First-principles data

Q: What does SevenNet-0 (machine-learned potential) give for In4GaAs2Sb3 [I-4m2]?
A: The shear modulus (Hill average) is 13.73 GPa, the Young's modulus (Hill average) is 36.98 GPa, the elastic constant C11 is 56.11 GPa, the elastic constant C12 is 29.05 GPa, the elastic constant C13 is 33.76 GPa and the elastic constant C33 is 56.38 GPa.

Q: What does SevenNet-l3i5 (machine-learned potential) give for RuNiSi2 [P21]?
A: The shear modulus (Hill average) is 62.30 GPa and the Young's modulus (Hill average) is 170.4 GPa.

Task: estimate the PET-OMat-S (machine-learned potential) result for Ru2CoPtSi8 [P2/m].
Answer: shear modulus (Hill average) 37.59 GPa, Young's modulus (Hill average) 104.5 GPa, Poisson's ratio (Hill average) 0.390, longitudinal speed of sound in a polycrystal 5.748 km/s, transverse speed of sound in a polycrystal 2.444 km/s and elastic Debye temperature 333.7 K

Task: estimate the EAM (force field) result for FePd3 [Pmmm].
Answer: shear modulus (Hill average) 55.49 GPa, Young's modulus (Hill average) 152.0 GPa, Poisson's ratio (Hill average) 0.370, longitudinal speed of sound in a polycrystal 4.917 km/s, transverse speed of sound in a polycrystal 2.234 km/s and elastic Debye temperature 311.1 K

Q: What does MACE-MPA-0 (machine-learned potential) give for CsBaClI2 [P4/mmm]?
A: The shear modulus (Hill average) is 5.48 GPa, the Young's modulus (Hill average) is 14.20 GPa, the elastic constant C11 is 26.63 GPa, the elastic constant C12 is 2.15 GPa, the elastic constant C13 is 2.69 GPa and the elastic constant C33 is 37.48 GPa.

Task: estimate the PET-OMAD-S (machine-learned potential) result for YScAl2As4 [R-3m].
Answer: shear modulus (Hill average) 44.06 GPa, Young's modulus (Hill average) 112.8 GPa, elastic constant C11 147.9 GPa, elastic constant C12 55.76 GPa, elastic constant C13 55.97 GPa and elastic constant C33 140.1 GPa

Q: What does SevenNet-0+D3(BJ) (machine-learned potential) give for HfZrO4 [I-4m2]?
A: The shear modulus (Hill average) is 43.10 GPa, the Young's modulus (Hill average) is 119.6 GPa, the elastic constant C11 is 327.1 GPa, the elastic constant C12 is 97.60 GPa, the elastic constant C13 is 137.6 GPa and the elastic constant C33 is 213.5 GPa.

Q: What does DFT-LDA give for Te8Se [C2] (remark: doubtful)?
A: The shear modulus (Hill average) is 26.20 GPa, the Young's modulus (Hill average) is 65.57 GPa, the Poisson's ratio (Hill average) is 0.252, the longitudinal speed of sound in a polycrystal is 3.478 km/s, the transverse speed of sound in a polycrystal is 2.003 km/s and the elastic Debye temperature is 210.6 K.

Task: estimate the DFT (PBEsol) result for AlN [Fm-3m].
Answer: shear modulus (Hill average) 227.6 GPa, Young's modulus (Hill average) 530.8 GPa, elastic constant C11 458.9 GPa, elastic constant C12 167.8 GPa and elastic constant C44 307.2 GPa
Measurements on AlN (P63mc) find a shear modulus of 130 GPa (polycrystal, ultrasonic). Measurements on AlN (phase not stated) find a Young's modulus of 320 GPa (ceramic, density 3.0 g/cm3).

Task: estimate the Stillinger-Weber (force field) result for Cd2HgSeTe2 [P3m1].
Answer: shear modulus (Hill average) 20.31 GPa, Young's modulus (Hill average) 53.08 GPa, elastic constant C11 75.09 GPa, elastic constant C12 32.01 GPa, elastic constant C13 29.86 GPa and elastic constant C33 78.25 GPa

Q: What does DFT (PBEsol) give for zinc blende GaP [F-43m]?
A: The shear modulus (Hill average) is 53.54 GPa, the Young's modulus (Hill average) is 132.9 GPa, the elastic constant C11 is 135.4 GPa, the elastic constant C12 is 60.41 GPa and the elastic constant C44 is 67.95 GPa.
In experiments on it, the shear modulus is 58 GPa (zincblende, isotropic polycrystal average), the Young's modulus is 140 GPa, the C11 is 140.5 GPa (quoted from Yogurtcu et al. 1981), the C12 is 62.53 GPa (zincblende, single crystal, 300 K, n-type, 1-8e16 cm-3) and the C44 is 70.33 GPa (single crystal, 300 K).

Task: estimate the PET-MAD-S 1.6 (machine-learned potential) result for TiAlN2 [P-4m2].
Answer: shear modulus (Hill average) 96.80 GPa, Young's modulus (Hill average) 249.0 GPa, elastic constant C11 338.9 GPa, elastic constant C12 89.81 GPa, elastic constant C13 150.0 GPa and elastic constant C33 289.3 GPa
When Ti0.5Al0.5N (alloy) is measured, the Young's modulus is 450 GPa (film, sputtered coating, approximate value, residual stress -1.5 GPa).